When Cu1 O2 Ti1 (space group R-3m, rhombohedral) (biaxially strained by +3% in the (0001) plane) is calculated with PET-OMat-S (machine-learned potential), the ΔE vs. the undeformed cell is 9.967 meV/atom and the direction-averaged in-plane stress σip (positive for tension) is 4.418 GPa. We ran DFT (PBE) on Ca2HfZrS6 (space group R3) (at 8 GPa) and found that its computed band gap is 1.46 eV. When LuGaSn (space group Imma) (at 3 GPa) is calculated with PBE+D3(BJ), the density of electronic states g(E) within roughly 0.2 eV on either side of the Fermi level is 0.464 states/eV per atom. When B1 Cs1 Se3 (space group P21/c, monoclinic) (under uniaxial strain of -3% in the [010] direction) is calculated with DFT (PBEsol) (remark: doubtful: the differences between the cells may be largely numerical noise or rounding), the conduction-band effective mass is 1.12 mₑ. Measurements on Ba2BiTaO6 (R-3) find a band gap of 3.2 eV (film, 40 nm, optical absorption). We ran DFT (PBE) on Ba2BiTaO6 (space group R-3) (-3% biaxial strain in the (0001) plane) and found that its computed lowest direct band-gap energy E_dir is 2.587 eV. We ran DFT (PBE) on Al1 Ga2 In3 N6 (space group Cm, monoclinic) and found that its d_min(N–first shell) is 1.908 angstrom and its largest N–ligand distance in the first coordination shell is 2.240 angstrom. We ran r2SCAN meta-GGA on K3LiMn2F8 (space group P-3m1) and found that its largest atomic spin magnetic moment is 4.520 μ_B. When NaMn2InTe4 (space group I-42m) is calculated with r2SCAN meta-GGA, the largest atomic spin magnetic moment is 4.327 μ_B. When Li2 O1 S1 (space group P63mc, hexagonal) is calculated with MACE-MPA-0 (machine-learned potential), the volume is 12.6 Å3/atom. We ran optB88-vdW on NbWS3Se (space group C2/m) (+1.5% biaxial strain in the (100) plane, other dimensions held) (remark: doubtful) and found that its density of electronic states g(E) within roughly 0.4 eV on either side of the Fermi level is 0.461 states/eV per atom. When ordered Ge0.2Si0.8C (space group R3m, rhombohedral) is calculated with DFT (PBEsol), the computed lowest direct band-gap energy E_dir is 3.287 eV. When Ag1 In1 Li2 (space group F-43m, cubic) is calculated with PET-OMAD-S (machine-learned potential), the shear modulus (VRH average) is 18.77 GPa, the Young's modulus (Voigt–Reuss–Hill average) is 49.94 GPa, the second-order elastic constant C11 is 57.79 GPa, the second-order elastic constant C12 is 44.49 GPa, the second-order elastic constant C44 is 36.40 GPa and the isotropic Poisson ratio (VRH) is 0.330. Experimentally, Mo1 S1 Se1 (P3m1) has a band gap of 1.96 eV (film, 1 layer, 13 K, scanning tunnelling spectroscopy). We ran LDA (VWN) on Mo1 S1 Se1 (space group P-6m2, hexagonal) (under uniaxial strain of -1.6% in the [1-100] direction) and found that its computed band gap is 0.70 eV. When a freestanding sheet of Hf3 Se4 Te4 Zr1 is calculated with DFT (PBEsol), the work function Φ is 4.86 eV. When ordered NiSi0.25Ge0.75 (space group Pm, monoclinic) is calculated with r2SCAN meta-GGA, the formation energy from the elements is -0.31 eV/atom. When AlSb (F-43m) is measured, the volume is 28.86 Å³/atom (diffraction). When wurtzite AlSb (space group P63mc, hexagonal) is calculated with DFT-LDA, the volume is 28.4 Å3/atom. When Co1 Fe1 Mn2 (space group P4/mmm, tetragonal) (under uniaxial strain of -1% in the [001] direction) is calculated with DFT (PBEsol), the density of states at the Fermi energy is 0.880 states/eV per atom, the average Fermi velocity is 2.431 10⁵ m/s, the spin polarization near the Fermi level is 74.30 %, the largest atomic spin magnetic moment is 2.308 μ_B, the ΔE vs. the undeformed cell is 0.604 meV/atom and the uniaxial tensile stress (negative in compression) is -1.774 GPa. In experiments on In0.75Ga0.25P (P63mc), the band gap is 1.6 eV (nanostructure, 10 K, photoluminescence assigned to band-to-band emission). We ran HSE06@PBE on In3GaP4 (space group Cm) (+1% uniaxial strain along [001], other dimensions held) and found that its computed lowest direct band-gap energy E_dir is 1.237 eV. Experimentally, CdCr2S4 (Fd-3m) has an ordered moment of 3 μB (normal cubic spinel, single crystal, for Cr, 2 K, SQUID magnetometry). When CdCr2S4 thiospinel is calculated with DFT (PBE), the largest atomic spin magnetic moment is 2.748 μ_B. We ran DFT (PBE) on Li3AlH6 (space group R-3) (+3% uniaxial strain along [0001]) and found that its direction-averaged hole mass mh (harmonic mean) is 1.015 mₑ. In experiments on AgGaO2 (β, cristobalite structure, Pna21), the band gap is 2.18 eV. When 2H-AgGaO2 (space group P63/mmc, hexagonal) is calculated with r²SCANh, the computed lowest direct band-gap energy E_dir is 2.978 eV. When Cs2 Nb1 O6 Ta1 (space group Pmm2, orthorhombic) is calculated with DFT (PBEsol), the B0 is 70 GPa. When O2 Ru1 (space group Fm-3m, cubic) (P = 3 GPa) is calculated with rSCAN (remark: doubtful: it includes the strain energy of another functional's geometry), the relative enthalpy ΔH (vs. rutile phase) is 134.2 meV/atom. When Fe3Co2Ni7 (space group Amm2) (+2% uniaxial strain along [001]) is calculated with DFT-LDA, the density of electronic states g(E) within roughly 0.4 eV on either side of the Fermi level is 0.888 states/eV per atom, the spin polarization near the Fermi level is -44.96 % and the largest atomic spin magnetic moment is 2.658 μ_B. When Sc2AlN3 (space group C2/m) (-1.5% uniaxial strain along [100]) is calculated with DFT (PBEsol), the conduction-band effective mass is 0.26 mₑ. We ran DFT (PBEsol) on Al1 Cu2 Pt1 (space group P2/m, monoclinic) and found that its density of electronic states g(E) within roughly 0.2 eV on either side of the Fermi level is 0.332 states/eV per atom and its average Fermi velocity is 6.616 10⁵ m/s. When Cd4 Mn2 O7 (space group Cmce, orthorhombic) is calculated with PBE+U, the magnetic moment per atom is 0.00 μB/atom. We ran DFT (PBE) on ZrTiN2 (space group R-3m) (-1.2% uniaxial strain along [11-20]) and found that its unit-cell edge length a is 3.136 angstrom, its c-axis lattice parameter is 15.36 angstrom, its density is 6.410 g/cm³, its mean nearest-neighbour distance is 2.184 angstrom, its d_min(N–first shell) is 2.158 angstrom and its largest N–ligand distance in the first coordination shell is 2.267 angstrom. We ran PET-OMat-S (machine-learned potential) on InGaO3 (space group R32) (-0.5% biaxial strain in the (0001) plane) and found that its ΔE vs. the undeformed cell is 0.614 meV/atom and its direction-averaged in-plane stress σip (positive for tension) is -1.696 GPa. We ran DFT-LDA on cubic perovskite KSnI3 (P = 4 GPa) (remark: doubtful: the k-mesh, or the interpolation on it, may be too coarse) and found that its lowest zone-centre optic mode frequency (negative when imaginary) is -43.20 cm-1. When Ga2 In1 N3 (space group P3m1, trigonal) is calculated with PET-OMat-S (machine-learned potential), the volume is 13.2 Å3/atom. When I1 Na1 Si1 Sr2 (space group P4mm, tetragonal) is calculated with r2SCAN meta-GGA, the unit-cell edge length a is 6.155 angstrom, the c-axis lattice parameter is 5.734 angstrom, the density is 2.700 g/cm³ and the mean nearest-neighbour distance is 3.050 angstrom.